B2Mg3O6 in Pnnm, no. 58, ε_biax = -0.75% in the (010) plane / PBEsol / lattice parameter a: 4.469 angstrom / b: 5.402 angstrom / unit cell dimension c: 8.362 angstrom / ρ: 3.134 g cm⁻³ / ⟨dNN⟩: 1.568 angstrom / shortest Mg–neighbor distance in the first coordination shell: 2.033 angstrom; vs experiment: B2Mg3O6 (Pnnm): a = 4.497, b = 5.398, c = 8.416 Å (diffraction, on the paper's own axes); unstrained B2Mg3O6 (kotoite, Pnnm): density = 3.04 g/cm³
AuO2 (gold dioxide) in Cmcm, no. 63, ε_biax = +3% in the (001) plane / PBE+D3(BJ) / ρ: 9.011 g cm⁻³ / out-of-plane strain normal to (001): -2.770 %
W2HfS3Se3, sheet / vdW-DF (remark: doubtful) / VBM depth below vacuum: 5.81 eV
FeTaO4 (iron(III) tantalate) in P2_1/c, no. 14, +1.2% [100] uniaxial strain / PET-OMat-S (machine-learned potential) / mean atomic volume: 11.6 Å^3/atom
ReS3SeTa in P3m1, no. 156 / PBE+D3(BJ) / electronic density of states near the Fermi level (within about 0.2 eV): 0.675 states/eV per atom / spin polarization P close to the Fermi level: 19.10 % / largest local magnetic moment (spin contribution): 0.329 μ_B
cinnabar-phase HgSe in P3121 / PBE / formation energy per atom: -0.33 eV per atom; vs experiment: HgSe (sphalerite, F-43m): formation enthalpy = -58.6 kJ/mol
ZrTi2N3 in P-3m1, -3% biaxial strain in the (10-10) plane / PBEsol / mean atomic volume: 9.8 Å^3/atom
VBr2 (vanadium(II) bromide) in P-3m1, no. 164 / HSEsol (remark: not the ground state) / calculated bandgap: 3.56 eV
Ge7Si5Sn2 in Imm2, no. 44, ordered Imm2 structure with 43% unlike-atom pairs / PBE (remark: doubtful: it includes the strain energy of another functional's geometry) / energy measured from that of the Imm2 ordering with an unlike-pair fraction of 29%: 0.884 meV/atom
NbCrGe in P3m1 / r²SCAN / electronic density of states near the Fermi level (within about 0.2 eV): 0.617 states/eV per atom / average Fermi velocity: 3.797 10⁵ m/s
Li2O6SbTa in R3, no. 146, [0001], [11-20] shear strain component = +3% / MACE-MPA-0 (machine-learned potential) / strain energy: 3.332 meV/atom / shear stress: 3.284 GPa
In5P3Sb2 in R3m, no. 160 / PET-MAD-S 1.6+D3(BJ) (machine-learned potential) / mean atomic volume: 28.7 Å^3/atom
BaSnO2 in R3m / PW91 / calculated minimum vertical band gap: 2.386 eV
GaAl3O6 in R-3 / MACE-MPA-0+D3(BJ) (machine-learned potential) / formation energy per atom: -2.89 eV per atom
FeMnPt in I4mm, no. 107 / MACE-MPA-0 (machine-learned potential) / bulk modulus K: 126 GPa
AsIIr, sheet, biaxially strained in plane by +3% / r²SCAN (remark: doubtful) / WF: 4.23 eV
CdHg5S6 in P1, no. 1 / SevenNet-0 (machine-learned potential) / formation energy per atom: -0.19 eV per atom
O3PtZn in Cmcm, no. 63, under 4 GPa / r²SCAN (remark: doubtful) / hole effective mass (harmonic mean over directions): 1.418 m₀
Mo3Ti in Pm-3n, no. 223 / r²SCAN (remark: doubtful) / electronic density of states near the Fermi level (within about 0.2 eV): 1.018 states/eV per atom
ScSn2 in Fd-3m, no. 227 / r²SCAN / mean atomic volume: 25.7 Å^3/atom
BaCaZrTiO6 in F-43m / PBEsol / formation energy per atom: -3.22 eV per atom
CoMn4Ni2Pt in P4mm, no. 99 / PET-OMat-S (machine-learned potential) / formation energy per atom: -0.13 eV per atom
PbFCl-type ClFSr, -1.5% [100] uniaxial strain / PBEsol / εs: 8.4; vs experiment: unstrained ClFSr (P4/nmm): static permittivity = 7 (along c)
Hg2SSe in P3m1, -3.6% biaxial strain in the (0001) plane / HSE06 / calculated bandgap: 0.00 eV
Ni4Pt in R-3m, no. 166, ε_biax = +1% in the (0001) plane / PBE / lattice parameter a: 2.640 angstrom / unit cell dimension c: 30.63 angstrom / ρ: 11.58 g cm⁻³ / ⟨dNN⟩: 2.502 angstrom / shortest Pt–neighbor distance in the first coordination shell: 2.640 angstrom / maximum distance from Pt to its first-shell neighbors: 2.663 angstrom
GeSi3 in P-4m2, no. 115, ε_biax = +2.4% in the (100) plane / PBEsol / unit cell dimension c: 5.608 angstrom / ρ: 3.046 g cm⁻³ / ⟨dNN⟩: 2.389 angstrom / shortest Ge–neighbor distance in the first coordination shell: 2.408 angstrom / maximum distance from Ge to its first-shell neighbors: 2.435 angstrom / out-of-plane strain normal to (100): -1.046 %
LaNbO4 in P-4m2 / PBEsol / hole effective mass (harmonic mean over directions): 8.345 m₀
O4TiV in Cmmm, no. 65, ε_biax = +2.4% in the (100) plane / PBEsol / electronic density of states near the Fermi level (within about 0.2 eV): 0.518 states/eV per atom / spin polarization P close to the Fermi level: 99.25 % / largest local magnetic moment (spin contribution): 0.928 μ_B / strain energy: 19.54 meV/atom / average in-plane stress (tensile positive): 12.67 GPa
Cd2SSe in P4/mmm, -1.6% uniaxial strain along [001] / PBEsol / mean ε_trans: 0.508 %
zinc-blende cadmium selenide in F-43m, no. 216 / rSCAN / mean atomic volume: 28.7 Å^3/atom; vs experiment: CdSe (P63mc): volume = 28.05 Å³/atom (diffraction)
GeSi3O8 in P3, -2% biaxial strain in the (11-20) plane / PBE0@PBE / calculated bandgap: 7.44 eV
Cd2IP in R3m, no. 160, ε_biax = -1.5% in the (0001) plane / PBE+D3(BJ) / out-of-plane strain normal to (0001): 0.887 %